- Zr3Fe2Cu (space group Cmmm), +2% equibiaxial strain in (001): DFT-r2SCAN unit-cell parameter a 4.633 angstrom, length of lattice vector b 13.85 angstrom, length of lattice vector c 3.111 angstrom, crystal density 7.466 g/cm^3, ⟨d_NN⟩ 2.745 angstrom, min. Cu–1NN distance 2.791 angstrom
- V2AlC MAX phase (space group P63/mmc): DFT-PBEsol crystal density 5.000 g/cm^3, ⟨d_NN⟩ 2.179 angstrom, unit-cell parameter a 2.880 angstrom, length of lattice vector c 13.03 angstrom, ⟨d⟩ from the V site to its 3 NNs 2.000 angstrom [experiment: density 4.81 g/cm³ (polycrystal), a = 2.91, c = 13.19 Å (MAX phase)]
- lanthanum antimonide (LaSb) (space group P63/mmc): rSCAN (remark: doubtful: it includes the strain energy of another functional's geometry) formation energy -1.26 eV per atom [experiment: LaSb (Fm-3m): formation enthalpy -261.1 kJ/mol, or -1.353 eV/atom (300 K, direct-reaction isoperibol calorimetry)]
- Hg3MgSTe3 (space group R3m): DFT-PBEsol crystal density 6.765 g/cm^3, ⟨d_NN⟩ 2.706 angstrom, unit-cell parameter a 4.490 angstrom, length of lattice vector c 43.91 angstrom, ⟨d⟩ from the Mg site to its 4 NNs 2.768 angstrom
- Mg6S3Se2Te (space group R3m): DFT-r2SCAN formation energy -1.46 eV per atom
- Mg2Cd2ZnSe5 (space group Imm2): DFT-r2SCAN formation energy -1.05 eV per atom
- CsSe3 (space group P-1), +2.4% strain along [001], no Poisson relaxation: DFT (LDA) calculated E_g 0.95 eV
- RuMo5Cu2 (space group P-6m2), cell parameters taken from RuCo5Cu2: GAM calculated E_g 0.00 eV
- NaVS2 (space group R3m): DFT (LDA) (remark: not the ground state) density of electronic states g(E) within roughly 0.2 eV on either side of the Fermi level 1.099 states/eV per atom, average electron speed at the Fermi level 0.932 10⁵ m/s, spin polarisation in the vicinity of the Fermi level 86.73 %, max. atomic spin moment m_s 1.694 μB
- Ru4IrCoSi2 (space group P-4m2): PET-OMat-S (machine-learned potential) atomic volume 13.5 A^3/atom
- HgAlN3O6 (space group R3): MACE-MPA-0 (machine-learned potential) formation energy -0.64 eV per atom
- FeIn4 (space group Im-3m): PET-OMat-S (machine-learned potential) bulk modulus B_0 66 GPa
- TiWNi2Si2 (space group P21/m), under an applied pressure of 2.5 GPa: vdW-DF3-opt2 calculated E_g 0.00 eV
- Ba2In6Cd (space group P-3m1): WC density of electronic states g(E) within roughly 0.2 eV on either side of the Fermi level 0.513 states/eV per atom
- ordered Hf0.5Ti1.5BiP (space group P3m1): DFT-PBEsol bulk modulus B_0 116 GPa
- Hf3Zr6Ti3Fe2Se4 (space group P31m): r2SCAN+rVV10 calculated E_g 0.00 eV